compound & symmetry & case & theory & remark & highest Γ-point phonon frequency [cm^-1] & observed \\
\hline
Fe$_3$GaAl$_2$ & P4/mmm, #123 & biaxially strained by -2.4% in the (001) plane & PET-OMat-S (machine-learned potential) & without LO-TO splitting & 337 & - \\
ordered SnSi$_{1.5}$Ge$_{0.5}$C$_2$ & P3m1, #156 & uniaxially strained by +0.5% along [11$\bar{2}$0] & DFT-r2SCAN & without LO-TO splitting & 818 & - \\
CdI2-type HfTe$_2$ & - & - & rev-vdW-DF2 & without LO-TO splitting & 179 & - \\
LaCu4In & F-43m & +2% biaxial strain in the (001) plane, other dimensions held & DFT-r2SCAN & without LO-TO splitting & 192 & - \\
ScIn4N5 & I-4m2 & - & PET-OMat-S+D3(BJ) (machine-learned potential) & without LO-TO splitting & 604 & - \\
ordered LiAl$_{0.5}$Ga$_{0.5}$I$_4$ & C2, #5 & uniaxially strained by -1.5% along [001] & DFT-r2SCAN & without LO-TO splitting & 340 & - \\
AsP & P$\bar{3}$m1, #164 & at 6 GPa & vdW-DF-C09 & without LO-TO splitting & 420 & - \\
CsNaSe & P$\bar{6}$m2, #187 & - & vdW-DF-cx & without LO-TO splitting & 216 & - \\
ordered Cs$_{0.5}$Na$_{0.5}$MgAs$_{0.75}$P$_{0.25}$ & I4mm, #107 & at 2 GPa & DFT-r2SCAN & without LO-TO splitting & 373 & - \\
Al5N2P2Sb & R3m & +2.25% uniaxial strain along [11-20] & DFT-r2SCAN & without LO-TO splitting & 724 & - \\
ordered AgTlS$_{1.5}$Se$_{0.5}$ & C2, #5 & - & DFT-PBEsol & without LO-TO splitting & 267 & - \\
ordered HgSi$_{0.25}$Ge$_{0.75}$ & Pmm2, #25 & - & DFT-PBEsol & without LO-TO splitting & 375 & - \\
Ba$_2$SrMg$_2$Sb$_4$ & C2/m, #12 & - & DFT-r2SCAN & without LO-TO splitting & 241 & - \\
CuZn2Si & Pmm2 & - & PET-OMAD-S (machine-learned potential) & without LO-TO splitting & 256 & - \\
Ta$_2$Pt$_2$In & I4/mmm, #139 & - & DFT-PBEsol & without LO-TO splitting & 179 & - \\
CuAl3As2Te2 & P-4m2 & - & DFT-HSE06 & without LO-TO splitting & 383 & - \\
BTe & Fmm2, #42 & - & PBEsol+D3(BJ) & without LO-TO splitting & 973 & - \\
Ga2PAs & P3m1 & +2.25% shear strain between [11-20] and [1-100] & DFT-HSE06 & without LO-TO splitting & 384 & - \\
K2NaInF6 & I4/m & on the lattice of Rb2NaInF6 & DFT-PBEsol & without LO-TO splitting & 478 & - \\
bismuthinite (Bi2S3) & Pnma & - & PET-OMat-S+D3(BJ) (machine-learned potential) & without LO-TO splitting & 296 & - \\
γ-TeO$_2$ & - & +3% [010]/[001] shear strain & DFT-r2SCAN & without LO-TO splitting & 813 & TeO2 (P41212): highest zone-centre phonon 786 cm⁻¹ (at 85 K, by Raman scattering, on a single crystal) \\
ordered In$_{0.25}$Al$_{0.75}$As & Pm, #6 & - & PET-OMAD-S (machine-learned potential) & without LO-TO splitting & 356 & - \\
Ti$_4$TaCo$_3$ & P4/mmm, #123 & - & PET-OMat-S (machine-learned potential) & without LO-TO splitting & 301 & - \\
PdGa & Pnma, #62 & - & PET-MAD-S 1.6 (machine-learned potential) & without LO-TO splitting & 222 & - \\